DFT results

Within r²SCAN, TaNbCu3Ru3 [P4mm] (on the lattice of TaNbCu3Al3) is found to have a lowest ω_opt(Γ) (< 0 if imaginary) of 88.48 cm-1.
ZnAl2B6 [P6/mmm] was studied in HSE, where its DOS near E_F (about ±0.2 eV) equals 0.081 states/eV per atom.
Within r²SCAN, AlCuNiZr [F-43m] (+1.5% (001) biaxial strain) is found to have a DOS near E_F (about ±0.2 eV) of 0.430 states/eV per atom, a mean carrier speed at the Fermi energy of 3.787 10⁵ m/s, a strain-induced change in total energy of 3.404 meV/atom and an average in-plane stress (tensile positive) of 2.689 GPa.
Within GGA-PBEsol, BiNb5 [Cmmm] is found to have a mean atomic volume of 18.5 Å³/atom.
Within HSE06+D3(BJ), Al4TeSe2S [Pm] (remark: without LO-TO splitting) is found to have a top zone-centre optical mode of 481 cm-1.
ZnZr2ScN [P4/mmm] was studied in LDA, where its formation energy equals -1.11 eV/atom.
Within GGA-PBEsol, RhLa2Se [R-3m] is found to have a lowest ω_opt(Γ) (< 0 if imaginary) of 76.46 cm-1, a phonon-limited in-plane resistivity ρ_ab at 300 K of 33.03 μΩ cm, a ρ_ph(300 K) along c of 25.79 μΩ cm, an e-ph coupling constant of 0.351 and an average distance an electron travels between collisions at 300 K of 6.524 nm.
Within r²SCAN, Y2MgF8 [C2/m] (-1.5% [010] uniaxial strain) is found to have a lattice parameter a of 9.396 Å, a length of lattice vector b of 6.909 Å, a unit cell dimension c of 4.573 Å, a ρ of 4.176 g/cm^3, a mean nearest-neighbour distance of 2.041 Å and a min. Mg–1NN distance of 1.897 Å.
Ga4CdP4Se [R3m] was studied in HISS+SOC, where its computed energy band gap equals 2.44 eV.
AuNCO [Cmcm] was studied in vdW-DF2, where its electron effective mass m* equals 1.42 m_0.
Within GGA-PBEsol, RuNb2TiN4 [P-3m1] is found to have a DOS near E_F (about ±0.2 eV) of 0.593 states/eV per atom, a G_H of 170.1 GPa, a Young's modulus (Voigt–Reuss–Hill average) of 433.6 GPa, a C11 of 501.3 GPa, a C12 of 216.1 GPa and a C13 of 188.9 GPa.
Within r²SCAN, ZnNiLa2C [P4/mmm] is found to have a DOS near E_F (about ±0.4 eV) of 0.772 states/eV per atom.
Al3N2Sb [P3m1] was studied in TPSS, where its mean atomic volume equals 15.3 Å³/atom.
Within WC, SnCGeSi5 [Pmm2] (remark: doubtful: it includes the strain energy of another functional's geometry) is found to have a Sn2GeSi5–C2GeSi5 mixing energy (Pmm2 endmembers as reference) of 136.1 meV/atom.
Ac2CaO4 [I4/mmm] was studied in HSE, where its lowest ω_opt(Γ) (< 0 if imaginary) equals -123.4 cm-1.
Within r²SCAN+D3(BJ), TiZr2S3H3Br3 [Cm] is found to have a hole conductivity effective mass (directional harmonic mean) of 1.075 m_0, an ω_max(Γ) of the simulation cell of 1329 cm-1 and a ZrSHBr–TiSHBr mixing energy (R3m endmembers as reference) of 13.30 meV/atom.
Within r²SCAN-L, Be4TeSe3 [Amm2] is found to have a mean atomic volume of 19.4 Å³/atom.
ScCu2Zn [Fm-3m] was studied in r²SCAN, where its DOS near E_F (about ±0.2 eV) equals 0.562 states/eV per atom, its mean carrier speed at the Fermi energy equals 5.290 10⁵ m/s, its Drude plasma energy ħω_p averaged over directions equals 5.650 eV and its orientation-averaged ρλ product equals 9.136 10⁻¹⁶ Ω m².
Within DD-r²SCANH, C6N6O3 [P63/m] (at 1 gigapascals) is found to have a computed energy band gap of 4.81 eV.
Within r²SCAN, Li5HF4 [R-3m] (+3% (0001) biaxial strain) is found to have a lattice strain perpendicular to the (0001) planes of -0.946 %.
Within HSE, Al2IrTi [Cmmm] is found to have a computed energy band gap of 0.00 eV.
Within GGA-PBEsol, PtY [Pm-3m] is found to have an average distance an electron travels between collisions at 300 K of 8.386 nm.
rock-salt SnSe (-4.5% [111] uniaxial strain) was studied in r²SCAN, where its lowest ω_opt(Γ) (< 0 if imaginary) equals -56.69 cm-1.
LaMgNO [P4/mmm] was studied in vdW-DF3-opt1, where its compression modulus equals 126 GPa.
Within PBEsol+U, InGaV2O8 [C2/m] is found to have a mean atomic volume of 12.5 Å³/atom.
Within r²SCAN, Na2YBiTe3Se [Pm] (+2% biaxial strain in the (010) plane, other dimensions held) is found to have a static relative permittivity of 24.1.
Pb3CdSSe3 [Imm2] (-1% biaxial strain in the (001) plane) was studied in r²SCAN+rVV10, where its mean atomic volume equals 26.5 Å³/atom.
Within r²SCAN, AlIr2TaCa [I-4m2] (in the CaZrIr2Al lattice) is found to have a (ρλ)_c of 13.44 10⁻¹⁶ Ω m².
LaLuCo2Si2 [Imma] (+2.4% uniaxial strain along [100]) was studied in r²SCAN, where its DOS near E_F (about ±0.4 eV) equals 0.561 states/eV per atom, its strain-induced change in total energy equals 6.585 meV/atom and its uniaxial normal stress (compression negative) equals 4.168 GPa.
GaN [R3m] (at 5 gigapascals) was studied in CAM-B3LYP, where its computed minimum vertical band gap equals 6.350 eV. Experiment gives GaN (2H, P63mc) at ambient pressure a band gap of 3.4 eV.
pyrite-type ZnO2 (-1.5% (001) biaxial strain) was studied in HSE, where its computed energy band gap equals 4.41 eV. When ZnO2 (Pa-3) is measured, the band gap is 4.6 eV (nanostructure, optical absorption).
Within r²SCAN, BaSeBr [Immm] (-4.5% uniaxial strain along [010]) (remark: without LO-TO splitting) is found to have a top zone-centre optical mode of 271 cm-1.